[PET-OMAD-S (machine-learned potential)] BiNbO4 (#65): softest optical mode frequency at q = 0 (negative if unstable) = -148.0 1/cm
[PET-OMat-S (machine-learned potential)] LiZnN (#215): formation energy = -0.25 eV atom⁻¹ [observed: LiZnN (F-43m): formation enthalpy -137 kJ/mol (powder, high-temperature oxide melt drop solution calorimetry)]